{"formula": "orthorhombic TlCuHfS3 (thallium copper hafnium sulfide)", "sg": "Cmcm", "xc": "DD-r²SCANH with spin-orbit coupling", "calculated band-gap energy [eV]": 1.75}
{"formula": "tetragonal CaSc2P2 (calcium scandium phosphide)", "sg": "I4/mmm", "xc": "DFT-r2SCAN", "density ρ [g cm⁻³]": 2.72, "energy above the convex hull of competing phases [meV per atom]": 89, "atomization energy per atom [eV atom⁻¹]": 4.69, "DOS(EF) [per eV per atom]": 0.70}
{"formula": "gamma′-V2O5", "sg": "Pnma", "experimental value": "V2O5 (layered V2O5 (PDF 41-1426), Pmmn): highest zone-centre phonon = 996 cm⁻¹ (powder, operando Raman spectroscopy)", "xc": "DFT-r2SCAN", "remark": "without LO-TO splitting", "maximum zone-center phonon frequency (no LO-TO splitting) [cm^-1]": 1076}
{"formula": "α-GaO(OH)", "xc": "r²SCAN+rVV10", "total magnetic moment per atom [Bohr magnetons per atom]": 0.00}